Task: estimate the LDA result for ordered W0.8Mo0.2C (Cm, no. 8) (-3% uniaxial strain along [010], other dimensions held).
Answer: near-Fermi-level density of states (DOS, window half-width ≈ 0.2 eV) 0.159 states/eV per atom

Q: What does AM05 give for rock-salt TaC (Fm-3m)?
A: The c44 is 186.9 GPa, the Hill-averaged Poisson ratio is 0.225, the vL (polycrystal) is 6.736 km/s, the polycrystalline shear wave velocity is 4.011 km/s and the elastic Debye temperature θD is 595.9 K.
In experiments on it, the C44 is 190 GPa (B1, single crystal, neutron data), the Poisson's ratio is 0.24 (298 K) and the Debye temperature is 489 K (calorimetric, computed per mole of metal atoms only, low-temperature specific heat).

Task: estimate the vdW-DF-cx result for ordered W0.5Mo0.5O3 (Cmm2, no. 35) (remark: doubtful).
Answer: electron band mass 0.41 m_0

Task: estimate the r2SCAN result for NbMoO5 (Amm2) (-1.5% uniaxial strain along [001]).
Answer: calculated band-gap energy 0.00 eV

Q: What does rev-vdW-DF2 give for ordered Sn0.5Ge0.5S2 (P-3m1, no. 164)?
A: The volume is 21.4 Å3/atom.

Q: What does PBE give for a sheet of Hf2Zr2Se3S5 (+3% biaxial strain in its plane)?
A: The electron band mass is 0.51 m_0.

Task: estimate the PBEsol result for β-Li2SO4 (P21/c, no. 14) (-2.25% uniaxial strain along [010]) (remark: doubtful).
Answer: hole conductivity effective mass (directional harmonic mean) 5.870 m_0

Task: estimate the MACE-MPA-0+D3(BJ) (machine-learned potential) result for Zr2N2ClBr (Pmm2, no. 25) (+0.8% biaxial strain in the (001) plane).
Answer: total energy per atom referenced to zero strain 1.492 meV per atom and average in-plane normal stress (+ tensile, − compressive) 1.438 GPa

Task: estimate the r2SCAN result for LaLuAl2O6 (P-3m1, no. 164) (at 6 GPa).
Answer: volume 12.0 Å3/atom

Task: estimate the SCAN result for Bi3SbS6 (R3m, no. 160).
Answer: calculated band-gap energy 0.57 eV

Q: What does PBE give for CsCl-type RuAl?
A: The c44 is 125.4 GPa, the Hill-averaged Poisson ratio is 0.275, the vL (polycrystal) is 6.659 km/s, the polycrystalline shear wave velocity is 3.708 km/s and the elastic Debye temperature θD is 515.6 K.
In experiments on it, the Poisson's ratio is 0.28 (polycrystal, experimental column of Table 8).

Q: What does PET-OMAD-S (machine-learned potential) give for Na6CdBr8 (Fm-3m)?
A: The volume is 27.7 Å3/atom.

Q: What does PBE give for thortveitite-type Mn2P2O7 (C2/m) (+0.5% biaxial strain in the (100) plane)?
A: The highest spin magnetic moment among all atomic sites is 4.511 Bohr magnetons.

Task: estimate the LDA result for In2AlAs2Sb (Imm2, no. 44) (+1% uniaxial strain along [001]).
Answer: volume 27.8 Å3/atom

Task: estimate the MACE-MPA-0+D3(BJ) (machine-learned potential) result for SnZnS2 (Cm, no. 8) (remark: doubtful: it relaxed to a cell whose proportions differ from the given one's by over 8%).
Answer: frequency of the lowest Γ-point optical mode (negative values denote imaginary frequencies) 85.71 cm^-1

Task: estimate the HSE06@PBE result for Li2AgSb (Cmcm) (+2.4% biaxial strain in the (001) plane).
Answer: calculated band-gap energy 0.60 eV

Q: What does PBE0 give for cubic BaTiO3 (Pm-3m) (started as Pmmm)?
A: The calculated minimum vertical band gap is 3.964 eV.
As measured, it has a band gap of 3.41 eV (thermal gap from high-temperature equilibrium conductivity (above 600 C), conductivity minimum vs PO2).

Task: estimate the PET-MAD-S 1.6 (machine-learned potential) result for Ga2AlAs2Bi (I-4m2, no. 119).
Answer: volume 25.7 Å3/atom

Task: estimate the PBE result for Si5Ge2CSn2 (Imm2, no. 44).
Answer: D(EF) 0.124 states/eV per atom

Task: estimate the AM05 result for La2Ni4Zn3Ge3 (P6/mmm, no. 191) (+2.4% biaxial strain in the (0001) plane).
Answer: near-Fermi-level density of states (DOS, window half-width ≈ 0.4 eV) 0.580 states/eV per atom

Task: estimate the MACE-MPA-0+D3(BJ) (machine-learned potential) result for PtS2 (P-3m1, no. 164) (+1% biaxial strain in the (0001) plane).
Answer: volume 18.3 Å3/atom
As measured, unstrained PtS2 (P-3m1) has a volume of 18.26 Å³/atom (diffraction).

Q: What does PET-OMAD-S (machine-learned potential) give for HfRhSiP (P4/nmm, no. 129)?
A: The frequency of the lowest Γ-point optical mode (negative values denote imaginary frequencies) is 35.79 cm^-1.

Task: estimate the SevenNet-0 (machine-learned potential) result for ordered Ge0.5Sn2.5N4 (Pm, no. 6).
Answer: volume 16.6 Å3/atom

Q: What does PW91 give for Ga2AlN3 (P3m1, no. 156) (+1.5% uniaxial strain along [11-20])?
A: The volume is 11.6 Å3/atom.

Task: estimate the PBE result for ScGaO3 (R32) (-1.2% biaxial strain in the (0001) plane) (remark: without LO-TO splitting).
Answer: highest phonon wavenumber at q = 0 (without LO–TO splitting) 643 cm^-1

Q: What does PET-OMAD-S (machine-learned potential) give for L10 PtPd (P4/mmm)?
A: The Hill shear modulus is 55.82 GPa, the VRH Young's modulus is 155.3 GPa, the c11 is 353.6 GPa, the c12 is 156.9 GPa, the c13 is 209.2 GPa and the c33 is 283.0 GPa.

Q: What does SCAN give for SnZrO3 (Pm-3m)?
A: The c44 is 60.74 GPa, the Hill-averaged Poisson ratio is 0.299, the vL (polycrystal) is 6.797 km/s, the polycrystalline shear wave velocity is 3.639 km/s and the elastic Debye temperature θD is 499.6 K.

Q: What does PBE+D3 give for Ga2AlAs3 (Imm2) (-0.8% uniaxial strain along [010])?
A: The electron band mass is 0.05 m_0.

Q: What does PBE give for KNaTiO3 (C2/c, no. 15) (+3% uniaxial strain along [010], other dimensions held) (remark: doubtful)?
A: The electron band mass is 3.62 m_0.

Task: estimate the AM05 result for rock-salt LaO (Fm-3m).
Answer: volume 16.5 Å3/atom

Task: estimate the MACE-MPA-0+D3(BJ) (machine-learned potential) result for ScHO2 (P63/mmc, no. 194).
Answer: energy difference ΔE with respect to the R-3m phase -0.55 meV per atom

Q: What does PBEsol give for Li3Ni3AgO8 (R-3m, no. 166) (at 15 GPa)?
A: The magnetization M is 0.19 μ_B/atom.